TbCuW2O8 (P-1): theory against experiment

### Volume
| source | value | notes |
|---|---|---|
| r²SCAN | 12.35 Å³/atom | calculated |
| lab | 12.75 Å³/atom | diffraction |
| lab | 12.53 Å³/atom | diffraction |